When orthorhombic KNi2Sb2P2 (No. 71) is calculated with MACE-MPA-0 (machine-learned potential), the volume is 23.0 Å³ per atom.
We ran r²SCAN+rVV10 on MgBeCd2Te4 (Cm) and found that its volume is 31.0 Å³ per atom.
We ran PET-OMat-S (machine-learned potential) on monoclinic CoAg3Cu2 (No. 12) and found that its volume is 14.8 Å³ per atom.
When tetragonal Pt4Cu (No. 87) is calculated with GGA-PBEsol, the volume is 14.4 Å³ per atom.
We ran TM on monoclinic TaNbAs2Se2 (No. 15) and found that its volume is 18.5 Å³ per atom.
When monoclinic Ba2Mg4Te5S (No. 5) is calculated with HSE, the volume is 31.4 Å³ per atom.
We ran HSE on hexagonal CaRuO3 (No. 182) and found that its volume is 13.2 Å³ per atom. Experiment gives CaRuO3 (Pnma) a volume of 11.29 Å³/atom (diffraction).
When Ge6TeS5 (Cm) is calculated with GGA-PBEsol, the volume is 20.6 Å³ per atom.
When cubic Ge4TeSe3 (No. 221) is calculated with r²SCAN+rVV10, the volume is 22.9 Å³ per atom.
When Co5PtAl8 (P2/m) is calculated with r²SCAN, the volume is 13.1 Å³ per atom.
We ran r²SCAN+D3(BJ) on monoclinic TiPt3S3Te5 (No. 8) and found that its volume is 23.5 Å³ per atom.
We ran SevenNet-0 (machine-learned potential) on hexagonal YPd2Sb (No. 194) and found that its volume is 20.7 Å³ per atom.
We ran r²SCAN on monoclinic Ga5AlP4As2 (No. 8) and found that its volume is 21.1 Å³ per atom.
We ran r²SCAN on LaPdGeN (P4/nmm) and found that its volume is 17.6 Å³ per atom.
When HfZrSnS6 (R3) is calculated with r²SCAN+D3(BJ)+SOC, the volume is 22.9 Å³ per atom.
We ran r²SCAN+D4 on triclinic LiCdInTe3 (No. 1) and found that its volume is 33.4 Å³ per atom.
We ran PET-MAD-S 1.6 (machine-learned potential) on Cu3Au5In (Cm) and found that its volume is 16.1 Å³ per atom.
When monoclinic Ta2V4RhNi (No. 6) is calculated with r²SCAN, the volume is 14.2 Å³ per atom.
When orthorhombic LiCdTi2Al2Ga2 (No. 42) is calculated with MACE-MPA-0 (machine-learned potential), the volume is 16.1 Å³ per atom.
We ran r²SCAN on orthorhombic WPd4Au (No. 47) and found that its volume is 15.3 Å³ per atom.
When orthorhombic ScPdAg (No. 63) is calculated with SevenNet-0 (machine-learned potential), the volume is 17.9 Å³ per atom.
When orthorhombic Ta5Ru6Pt (No. 71) is calculated with GGA-PBEsol, the volume is 15.3 Å³ per atom.
We ran MACE-MPA-0 (machine-learned potential) on Ba9BiAs2O3 (P-3m1) and found that its volume is 32.7 Å³ per atom.
We ran PET-OMat-S (machine-learned potential) on rhombohedral Ag2PbMnCl6 (No. 148) and found that its volume is 26.7 Å³ per atom.
When orthorhombic MgZnCdSe2Te (No. 36) is calculated with MACE-MPA-0 (machine-learned potential), the volume is 29.0 Å³ per atom.
We ran r²SCAN+rVV10 on YNi2Ge (P63/mmc) and found that its volume is 16.0 Å³ per atom.
We ran GGA-PBEsol on rhombohedral ZrNbFe3Co (No. 160) (remark: not the ground state) and found that its volume is 12.9 Å³ per atom.
When tetragonal Mg2Hg3Te4Se (No. 119) is calculated with PET-OMAD-S+D3(BJ) (machine-learned potential), the volume is 31.3 Å³ per atom.
When trigonal Rh3NiGa2 (No. 164) is calculated with r²SCAN, the volume is 13.2 Å³ per atom.
We ran GGA-PBEsol on tetragonal Cu2RhAl3 (No. 123) and found that its volume is 13.0 Å³ per atom.
We ran GGA-PBEsol on rhombohedral Zr2Ti2C3N (No. 166) and found that its volume is 11.2 Å³ per atom.
We ran GGA-PBEsol on monoclinic CuAgSn2Zn2Mn2Se8 (No. 5) and found that its volume is 24.8 Å³ per atom.